First-principles data

Crystal & Space group & System & Method & Remark & Result & observed \\
\hline
orthorhombic indium(II) sulfide & Pnnm & biaxially strained by +1.2% in the (100) plane & GGA-PBE & - & softest optical mode frequency at q = 0 (negative if unstable) 42.05 cm-1 & - \\
Ga8N5P3 & P3m1 & - & r²SCAN & - & calculated VBM–CBM gap 0.00 eV & - \\
YAl3N4 & C2/m & - & GGA-PBEsol & - & volume 10.0 A^3/atom & - \\
orthorhombic AgAu4Cr & Cmc21 & - & GGA-PBE & - & volume 17.9 A^3/atom & - \\
tetragonal Ba2O6RuSn & P4/mmm & - & MACE-MPA-0 (machine-learned potential) & - & ΔEf -2.08 eV per atom & - \\
rhombohedral C4HfTa2W & R3m & - & r²SCAN & - & density 14.29 g/cm³; mean nearest-neighbor separation 2.228 angstrom; a-axis length 3.167 angstrom; cell parameter along the c axis 30.99 angstrom; average distance from the W site to its 6 nearest neighbors 2.206 angstrom & - \\
orthorhombic BiGaNi6 & Pmm2 & biaxially strained by +4.5% in the (010) plane & DFT-LDA & doubtful & density of states N(E) averaged over approximately EF ± 0.2 eV 0.960 states/eV per atom & - \\
trigonal Te & P3121 & - & DFT-LDA & doubtful & C44 50.54 GPa; Poisson's ratio (Voigt–Reuss–Hill average) 0.240; vL (polycrystal) 3.347 km/s; transverse elastic wave velocity in the polycrystal 1.958 km/s; elastic-constant Debye temperature TD 205.8 K & C44 = 30.94 GPa (single crystal), Poisson's ratio = 0.33 (hexagonal), longitudinal speed of sound = 2610 m/s, transverse speed of sound = 1.41 km/s (polycrystal, 98% dense, ultrasonic pulse-echo), Debye temperature = 153 K (low-temperature value) \\
tetragonal C2N3Nb3Zr2 & I4mm & under biaxial strain of +3% in the (100) plane, other dimensions fixed & PET-MAD-S 1.6 (machine-learned potential) & - & elastic strain energy 34.00 meV atom⁻¹; mean in-plane stress σ∥ (positive = tensile) 14.87 GPa & - \\
orthorhombic Br3Cl3Cs2GeSn & Pmmm & biaxially strained by +1.5% in the (001) plane & GGA-PBEsol & doubtful & elastic strain energy 2.433 meV atom⁻¹ & - \\
SrMg3Ni2O6 & Cm & - & PBE+U & - & largest atomic spin magnetic moment 1.760 μ_B & - \\
rhombohedral AuCuLi4Sb2 & R3m & biaxially strained by +3% in the (0001) plane & GGA-PBEsol & - & volume 17.1 A^3/atom & - \\
PbSb2Te4 & R-3m & - & PET-MAD-S 1.6 (machine-learned potential) & doubtful: it includes the strain energy of another functional's geometry & ΔEf -0.24 eV per atom & - \\
tetragonal BaIn4Si3 & P4/mmm & - & SCAN & - & density of states N(E) averaged over approximately EF ± 0.2 eV 0.426 states/eV per atom & - \\
TiGe3O8 & Pmmm & on the lattice of SnGe3O8 & GGA-PBE & - & mean nearest-neighbor separation 1.948 angstrom; average distance from the Ti site to its 6 nearest neighbors 1.985 angstrom & - \\
marcasite-type osmium diantimonide & - & uniaxially strained by +1% along [100] & GGA-PBEsol & doubtful: the gap is so narrow that the bands may be inverted & directional harmonic mean hole mass ⟨1/mh*⟩⁻¹ 0.412 mₑ & - \\
rock-salt LaAs & Fm-3m & - & r2SCAN+rVV10 & - & volume 29.5 A^3/atom & volume = 29.09 Å³/atom (diffraction) \\
tetragonal CuS2Sc & I-42d & - & GGA-PBE & - & volume 21.2 A^3/atom & CuS2Sc (P3m1): volume = 18.40 Å³/atom (diffraction) \\
tetragonal C2VZr & P4/mmm & - & GGA-PBE & - & density 6.192 g/cm³; mean nearest-neighbor separation 2.210 angstrom; a-axis length 3.175 angstrom; cell parameter along the c axis 4.420 angstrom; average distance from the V site to its 6 nearest neighbors 2.234 angstrom & - \\
tetragonal Hf3O8Sn & P-4m2 & - & GGA-PBEsol & - & me* 0.44 mₑ & - \\
K2AuAs & Cmcm & +2% biaxial strain in the (001) plane, other dimensions held & GGA-PBEsol & doubtful & static dielectric constant 14.2 & - \\
trigonal SSe3Sn2 & P3m1 & at the lattice parameters of W2SSe3 & DFT-LDA & - & density of states N(E) averaged over approximately EF ± 0.2 eV 0.558 states/eV per atom & - \\
monoclinic HfO6Zr2 & C2 & - & PET-OMat-S (machine-learned potential) & without LO-TO splitting & highest phonon wavenumber at q = 0 (without LO–TO splitting) 929 cm-1 & - \\
GaN & P63/mmc & - & HSE06@PBE & - & calculated Eg (direct) 2.716 eV & GaN (2H, P63mc): band gap = 3.39 eV (direct) \\